PET-OMat-S (machine-learned potential) predicts that Si$_3$Sn$_2$ in No. 12 has a formation energy of 0.1 eV/atom.
MACE-MPA-0 (machine-learned potential) gives Ba$_2$S$_3$Sr in No. 164 a formation energy of -2.1 eV/atom.
optB88-vdW gives HgS$_2$Sn in No. 160 a formation energy of -0.4 eV/atom.
r²SCAN gives Co$_3$Ni$_2$ in No. 139 a formation energy of 0.1 eV/atom.
MACE-MPA-0 (machine-learned potential) predicts that HgMn$_3$STe$_3$ in No. 38 (remark: not the ground state) has a formation energy of -0.2 eV/atom.
PET-MAD-S 1.6 (machine-learned potential) predicts that Au$_2$CdSSeSnTe$_2$ in No. 8 has a formation energy of -0.2 eV/atom.
LDA gives AgAlScZn in No. 216 a formation energy of -0.4 eV/atom.
r²SCAN gives Mg$_4$Ra$_2$SSe$_5$ in No. 5 a formation energy of -1.7 eV/atom.
MACE-MPA-0 (machine-learned potential) gives CaOsPtSi$_2$ in No. 119 a formation energy of -0.8 eV/atom.
vdW-DF-cx gives WB2 in R-3m (remark: doubtful: it includes the strain energy of another functional's geometry) a formation energy of -0.4 eV/atom.
optPBE-vdW predicts that AlGeTe$_3$ in No. 162 has a formation energy of -0.3 eV/atom.
PBEsol predicts that Mg$_2$Sn$_2$Sr in No. 139 has a formation energy of -0.5 eV/atom.
AM05 predicts that Ir$_3$Ti$_5$ in No. 123 has a formation energy of -0.7 eV/atom.
r2SCAN+D3(BJ) gives GeS$_4$Se$_4$Si$_3$ in No. 44 a formation energy of -0.6 eV/atom.
r²SCAN predicts that L12 Al$_3$Zr has a formation energy of -0.5 eV/atom. Experimentally, Al3Zr (I4/mmm) has a formation enthalpy of -196 kJ/mol (Knudsen effusion).
r²SCAN gives O$_2$RbY in No. 166 a formation energy of -2.8 eV/atom.
r²SCAN gives CdMgSe$_2$ in No. 115 a formation energy of -1.1 eV/atom.
PBEsol predicts that MgYRhCu in F-43m has a formation energy of -0.4 eV/atom.
LDA predicts that ordered In0.5Al0.25Ga0.25Se in P1 has a formation energy of -0.5 eV/atom.
HSE06 predicts that AsCdCu in No. 186 has a formation energy of -0.1 eV/atom.
HSE06 predicts that O$_4$PbW in No. 63 (remark: doubtful: it includes the strain energy of another functional's geometry) has a formation energy of -1.8 eV/atom. Experiment gives O4PbW (stolzite, I41/a) a formation enthalpy of -268.1 kcal/mol.
PBEsol gives CIrPdY$_2$ in No. 123 a formation energy of -0.7 eV/atom.
MACE-MPA-0 (machine-learned potential) gives Pt$_4$SSe$_7$ in No. 156 (remark: doubtful: it includes the strain energy of another functional's geometry) a formation energy of -0.4 eV/atom.
rev-vdW-DF2 gives ZrTiTe6 in Pm a formation energy of -0.6 eV/atom.